Computed values

Within r²SCAN+D3(BJ), monoclinic C₈H₈BrNSe₂ (space group P2₁) is found to have a cell volume per atom of 12.7 Å³/atom.

rhombohedral InGa₆As₆Sb (space group R3m) (at 4 GPa) was studied in r2SCAN meta-GGA, where its cell volume per atom equals 23.1 Å³/atom.

rhombohedral Ba-Rh-Zn compound Ba₂Rh₂Zn (space group R3̄m) was studied in r2SCAN meta-GGA, where its cell volume per atom equals 33.2 Å³/atom.

C2H6N4Se2 (space group P21/c) was studied in r²SCAN+D3(BJ), where its cell volume per atom equals 11.3 Å³/atom.

tetragonal CeCoSb₂ (cerium cobalt antimonide) (space group P4/nmm) (-1.6% biaxial strain in the (110) plane) was studied in PET-OMat-S (machine-learned potential), where its cell volume per atom equals 22.3 Å³/atom.

α-NaCoO₂ was studied in WC, where its cell volume per atom equals 9.4 Å³/atom.

pyrite-type IrO₂ was studied in rSCAN, where its cell volume per atom equals 9.8 Å³/atom. Measurements on IrO2 (P42/mnm) find a volume of 10.68 Å³/atom (diffraction).

Within r²SCAN+rVV10, CoTi2Te4 (space group C2/m) is found to have a cell volume per atom of 22.0 Å³/atom.

rhombohedral GaAl₆Sb₄As₃ (space group R3m) (+1.5% biaxial strain in the (0001) plane) was studied in r2SCAN meta-GGA, where its cell volume per atom equals 27.1 Å³/atom.

Within r2SCAN meta-GGA, rhombohedral TiAlN₂ (titanium aluminum nitride) (space group R3̄m) is found to have a cell volume per atom of 8.9 Å³/atom.

tetragonal BaCa₂GaO₄F (space group I4/mcm) was studied in PET-OMat-S (machine-learned potential), where its cell volume per atom equals 14.2 Å³/atom.

cubic GeSnO₃ (space group Pm3̄m) was studied in HSE06 hybrid DFT, where its cell volume per atom equals 12.8 Å³/atom.

Within DFT (PBEsol), tetragonal Ti₂FeIr₂CuGa₂ (space group P4̄m2) (-1.5% biaxial strain in the (001) plane) is found to have a cell volume per atom of 13.4 Å³/atom.

Ni2AlIn (space group Pmma) was studied in MACE-MPA-0 (machine-learned potential), where its cell volume per atom equals 16.0 Å³/atom.

stannite-type Cu₂ZnGeSe₄ (+1% biaxial strain in the (100) plane) was studied in r2SCAN meta-GGA, where its cell volume per atom equals 21.9 Å³/atom. In experiments on unstrained Cu2ZnGeSe4 (I-42m), the volume is 21.73 Å³/atom (diffraction).

orthorhombic Sb₄N₆Se (space group Pnnm) was studied in r2SCAN meta-GGA, where its cell volume per atom equals 21.2 Å³/atom.

tetragonal NpSi₃ (neptunium silicide) (space group P4/mmm) (+0.8% biaxial strain in the (001) plane) was studied in DFT (PBEsol), where its cell volume per atom equals 15.7 Å³/atom.

monoclinic Pd₅Ge (palladium germanide) (space group C2/m) was studied in DFT (PBEsol), where its cell volume per atom equals 14.6 Å³/atom.

Within r2SCAN meta-GGA, orthorhombic Rb₄O₈ICl₃ (space group Imm2) (+2% uniaxial strain along [010]) is found to have a cell volume per atom of 20.7 Å³/atom.

tetragonal Hf-Mo-Nb compound HfMoNb (space group I4mm) was studied in DFT (PBEsol), where its cell volume per atom equals 17.8 Å³/atom.

orthorhombic KTlAu₂I₄ (potassium thallium gold iodide) (space group I222) was studied in r2SCAN meta-GGA, where its cell volume per atom equals 39.5 Å³/atom.

Within HSE06 hybrid DFT, cubic KBaP (potassium barium phosphide) (space group F4̄3m) (+2.4% biaxial strain in the (110) plane) is found to have a cell volume per atom of 38.1 Å³/atom.

monoclinic Cu₂HfTe₃ (copper hafnium telluride) (space group C2/m) (-2.4% uniaxial strain along [100]) was studied in SevenNet-0 (machine-learned potential), where its cell volume per atom equals 25.2 Å³/atom. When unstrained Cu2HfTe3 (C2/m) is measured, the volume is 24.42 Å³/atom (diffraction).

Within DFT (PBEsol), Au2Al2C3 (space group R3m) (at 3 GPa) is found to have a cell volume per atom of 12.9 Å³/atom.